Simulation summary

We ran PBE+D3(BJ) on Sc substituting for W in WMoSe4 (P-3m1) (1 in 6) and found that its a is 3.314 Å, its unit-cell parameter c is 25.29 Å, its avg. dopant–NN distance (6 neighbors) is 2.616 Å and its volume change per atom is 1.382 %.

We ran r2SCAN on cadmium at the indium position (Cd<sub>In</sub>) in Ag<sub>6</sub>InSn (#123) (1 in 4) and found that its a is 5.976 Å, its unit-cell parameter c is 4.155 Å, its avg. dopant–NN distance (12 neighbors) is 2.958 Å and its volume change per atom is -0.303 %.

When 3R-InSe is calculated with PBE+D3(BJ), the a is 4.038 Å, the unit-cell parameter c is 24.92 Å, the calculated density is 5.487 g/cm^3, the mean NN distance is 2.662 Å and the mean layer spacing is 8.307 Å. Experimentally, InSe (R3m) has a = 4.002, c = 24.961 Å (gamma polytype, rhombohedral, X-ray diffraction) and a density of 5.59 g/cm³ (rhombohedral).

When nitrogen at the oxygen position (N<sub>O</sub>) (site 2 of 2) in SrTiO<sub>3</sub> (#123) (under +1% of biaxial strain in the (001) plane, 8.33% N) is calculated with PBEsol, the a is 3.935 Å, the unit-cell parameter c is 3.901 Å, the avg. dopant–NN distance (2 neighbors) is 1.944 Å and the volume change per atom is 0.830 %.

When aluminum at the lead position (Al<sub>Pb</sub>) (next to 2 S and 4 Se) in Pb<sub>2</sub>SSe (#12) (12.5% Al) is calculated with r2SCAN, the a is 14.00 Å, the unit-cell edge length b is 4.220 Å, the unit-cell parameter c is 7.385 Å, the avg. dopant–NN distance (6 neighbors) is 2.629 Å and the volume change per atom is -4.024 %.

We ran r2SCAN on Ti<sub>2</sub>SiGe (#12) and found that its a is 5.746 Å, its unit-cell edge length b is 7.539 Å and its unit-cell parameter c is 2.866 Å.

When gallium at the cadmium position (Ga<sub>Cd</sub>) (site 3 of 6) in Cd<sub>2</sub>SSe (#156) (1 in 18) is calculated with PBEsol, the a is 4.215 Å, the unit-cell parameter c is 20.58 Å and the volume change per atom is -0.342 %.

We ran PBEsol on GeSiN2O (P21) and found that its a is 5.372 Å, its unit-cell edge length b is 4.987 Å and its unit-cell parameter c is 5.390 Å.

When NbS<sub>2</sub> (#194) is calculated with PBE+D3(BJ), the a is 3.304 Å, the unit-cell parameter c is 11.52 Å, the calculated density is 4.787 g/cm^3, the mean NN distance is 2.466 Å and the mean layer spacing is 5.761 Å. In the lab, it shows a = 3.31, c = 11.89 Å (2H) and a density of 4.41 g/cm³ (hexagonal).

We ran PBEsol on Hf substituting for Zr (next to 6 Ge and 4 Si) in ZrTiSi2Ge2 (P2) (1 in 4) and found that its a is 6.149 Å, its unit-cell edge length b is 5.009 Å, its unit-cell parameter c is 6.159 Å, its avg. dopant–NN distance (10 neighbors) is 2.793 Å and its volume change per atom is -0.368 %.

When HfTiSi<sub>4</sub> (#12) is calculated with PBE, the a is 14.10 Å, the unit-cell edge length b is 3.619 Å, the unit-cell parameter c is 7.247 Å, the calculated density is 6.084 g/cm^3, the mean NN distance is 2.525 Å and the β angle of the conventional unit cell is 90.08 °.

When gray antimony (Sb) is calculated with PBE, the a is 4.375 Å, the unit-cell parameter c is 11.57 Å, the calculated density is 6.329 g/cm^3, the mean NN distance is 2.951 Å and the mean bond length at the Sb site for 3-fold coordination is 2.951 Å. Experiment gives it a = 4.308 Å (rhombohedral, hexagonal axes) and a density of 6.68 g/cm³ (alpha (grey), rhombohedral, 298 K).

We ran PBE on In2GaSb3 (I-4m2) and found that its a is 4.605 Å, its unit-cell parameter c is 19.43 Å, its calculated density is 5.357 g/cm^3, its mean NN distance is 2.795 Å and its shortest interatomic distance is 2.737 Å.

When Y<sub>2</sub>ScInN<sub>4</sub> (#12) is calculated with PBEsol, the a is 10.92 Å, the unit-cell edge length b is 3.346 Å and the unit-cell parameter c is 5.808 Å.

We ran r2SCAN on oxygen at the nitrogen position (O<sub>N</sub>) (site 4 of 5) in Sc<sub>2</sub>In<sub>2</sub>GaN<sub>5</sub> (#8) (1 in 15) and found that its a is 10.60 Å, its unit-cell edge length b is 3.209 Å, its unit-cell parameter c is 7.852 Å, its avg. dopant–NN distance (6 neighbors) is 2.333 Å and its volume change per atom is 0.847 %.

When tin at the indium position (Sn<sub>In</sub>) (site 1 of 2) in In<sub>2</sub>Te<sub>5</sub> (#36) (12.5% Sn) is calculated with PBE+D3(BJ), the a is 4.304 Å, the unit-cell edge length b is 16.20 Å, the unit-cell parameter c is 13.25 Å, the avg. dopant–NN distance (4 neighbors) is 2.980 Å and the volume change per atom is -0.519 %.